Ti₄CN in #119
functional: GGA-PBEsol
average volume per atom: 12.7 Å^3/atom

ordered Mg₀.₂₅Zn₀.₇₅Te in #215
functional: GGA-PBEsol
remark: doubtful: it includes the strain energy of another functional's geometry
alloy formation enthalpy from the F4̄3m parent compounds MgTe and ZnTe: 16.37 meV atom⁻¹

BaMn₂P₂ in #139, substitutional As impurity at the P site (As_P), 1 in every 10 substituted
functional: r²SCAN
remark: doubtful: it includes the strain energy of another functional's geometry
substitution energy: 0.50 eV

MoRuNi (001) surface in #12, 6.0 Å thick
functional: r²SCAN
near-Fermi-level density of states (DOS, window half-width ≈ 0.2 eV): 1.098 states/eV per atom

MoPBr in P63mc, sheet, 1 layer
functional: PBE+D3(BJ)
remark: doubtful
ionization potential (IP): 3.42 eV

B2 CoFe in Pm-3m, (110) surface, 10.0 Å film
functional: GGA-PBE
magnetic moment per atom: 2.25 μB/atom

MoCrSi₄ in #12
functional: GGA-PBE
near-Fermi-level density of states (DOS, window half-width ≈ 0.4 eV): 0.151 states/eV per atom

Cu3Au-type MnNi₃ (111) surface, 8.1 Å thick
functional: LDA
work function φ: 4.93 eV

ordered Ga₀.₇₅Al₀.₂₅P₀.₇₅As₀.₂₅ in #156, neutral Al monovacancy (V_Al), 32 atoms per supercell
functional: GGA-PBEsol
remark: doubtful: the moment doesn't fit the electron count, so bands are partly filled on this k-mesh
total spin magnetic moment of the cell: 0.668 Bohr magnetons
largest local spin magnetic moment μ_spin: 0.134 Bohr magnetons

W2Te3S in Cm
functional: r2SCAN+rVV10
unit-cell parameter a: 11.92 Å
lattice parameter b: 6.873 Å
unit-cell parameter c: 8.145 Å
density: 8.829 g cm⁻³
average nearest-neighbor distance: 2.564 Å
conventional unit-cell parameter β: 118.1 deg

ordered Mg₀.₅Zn₀.₅Se, (112̄0) slab, roughly 8 Å in thickness, a {110} face of the cubic parent, outermost selenium substituted with tellurium
functional: GGA-PBEsol
EA: 3.63 eV

Zn₂PBr in #160, 2D slab, 3 monolayers
functional: HSE
remark: doubtful: the run may have ended in a false, metastable or unconverged electronic or spin state
EA: 3.75 eV

Bi2Se3 in Pnma
functional: PET-OMat-S (machine-learned potential)
average volume per atom: 30.3 Å^3/atom
experiment: volume = 28.11 Å³/atom (diffraction)

RuAl2 in I4/mmm, (110) surface, 8.8 Å film
functional: HSE
computed electronic band gap: 0.00 eV
experiment: bulk RuAl2 (Fddd): band gap = 0.3 eV (polycrystal, 95% dense, Arrhenius fit of resistivity above 500 K)

TaAsP in C2/m, neutral P-on-As antisite, 36-atom cell
functional: r²SCAN
remark: doubtful: the result may have an error that comes from the set-up or the analysis
average nearest-neighbor outward relaxation at the defect site: -0.012 Å

beta-Si3N4 in P63/m, (0001) surface, 7.3 Å film
functional: PBE+D3(BJ)
ionization potential (IP): 5.76 eV

MoP₂ (100) surface in #12, 11.2 Å thick
functional: LDA
work function φ: 4.77 eV

ordered Sn₀.₂₅Si₀.₇₅O₂ in #12
functional: GGA-PBEsol
mean electronic dielectric constant ε_∞: 3.753
static refractive index n(0) averaged over directions: 1.937

ordered Ga₀.₅Al₀.₅Sb₀.₇₅As₀.₂₅ in #160
functional: PET-MAD-S 1.6 (machine-learned potential)
elastic Debye temperature θ_D: 281.8 K

TiNb₃Ru₆Al₂ in #164
functional: PET-OMat-S (machine-learned potential)
lowest optical-branch frequency at the BZ center (negative for an imaginary mode): 94.71 1/cm

B2 RuZr (110) surface in #221, 9.1 Å thick
functional: GGA-PBE
computed electronic band gap: 0.00 eV

MgO in Fm-3m, (001) surface, 17.0 Å film
functional: HSE06@PBE
computed direct band gap: 5.147 eV
experiment: bulk MgO (rock salt, Fm-3m): band gap = 7.7 eV

zincblende AlP in #216, substitutional Hg impurity at the Al site (Hg_Al), 1 in every 16 substituted
functional: GGA-PBE
remark: doubtful
substitution energy: 2.57 eV

Si2CGe in P3m1
functional: GGA-PBE
near-Fermi-level density of states (DOS, window half-width ≈ 0.4 eV): 0.194 states/eV per atom

SbNbS₄ in #187, substitutional Ge impurity at the Sb site (Ge_Sb), dopant: Ge, 25%
functional: LDA
near-Fermi-level density of states (DOS, window half-width ≈ 0.4 eV): 0.596 states/eV per atom

HfZrS2Te2 in Pm, sheet, 1 layer
functional: PBE+D3(BJ)
formation enthalpy: -1.15 eV atom⁻¹

rocksalt NaF (001) surface, 11.7 Å thick
functional: rSCAN
ionization potential (IP): 7.29 eV

ordered Mg₀.₂₅Cd₀.₅Zn₀.₂₅S in #156, substitutional Mn impurity at the Zn site (Mn_Zn), 1 in every 4 substituted
functional: r²SCAN
total spin magnetic moment of the cell: 5 Bohr magnetons
largest local spin magnetic moment μ_spin: 4.247 Bohr magnetons

BaMg₂Al₂ in #8, substitutional Ga impurity at the Al site (Ga_Al) (next to 3 Al and 3 Mg), 1 in every 12 substituted
functional: GGA-PBE
substitution energy: -0.43 eV

SnPtS₄ in #12
functional: PET-MAD-S 1.6+D3(BJ) (machine-learned potential)
formation enthalpy: -0.57 eV atom⁻¹

TiVO4 in I-4m2
functional: GGA-PBE
average volume per atom: 11.4 Å^3/atom

Al₂NP in #160, substitutional S impurity at the P site (S_P), biaxially strained by -1.5% in the ordered crystal's own (0001) plane, 1 out of 7
functional: GGA-PBEsol
unit-cell parameter a: 3.394 Å
unit-cell parameter c: 17.51 Å
⟨d_NN⟩ (dopant site, 4-fold coordination): 2.293 Å
ΔV_atom/V_atom: -0.421 %